When hexagonal Ga2S3 [P61] is calculated with r²SCAN, the volume per atom is 22.0 Å³ per atom. Experimentally, Ga2S3 (Cc) has a volume of 21.34 Å³/atom (294 K, diffraction). We ran HSE06 on a pair made of an Al atom occupying a Si lattice site and a C monovacancy in 4H-SiC and found that its pairing energy for Al<sub>Si</sub>[-1] + V<sub>C</sub>[+2] -> (Al<sub>Si</sub>-V<sub>C</sub>)[+1] (energy released on pairing) is 1.63 eV, its pairing energy for Al<sub>Si</sub>[-1] + V<sub>C</sub>[+1] -> (Al<sub>Si</sub>-V<sub>C</sub>)[0] (energy released on pairing) is 1.31 eV, its pairing energy for Al<sub>Si</sub>[-1] + V<sub>C</sub>[0] -> (Al<sub>Si</sub>-V<sub>C</sub>)[-1] (energy released on pairing) is 0.64 eV and its pairing energy for Al<sub>Si</sub>[-1] + V<sub>C</sub>[-1] -> (Al<sub>Si</sub>-V<sub>C</sub>)[-2] (energy released on pairing) is 0.30 eV.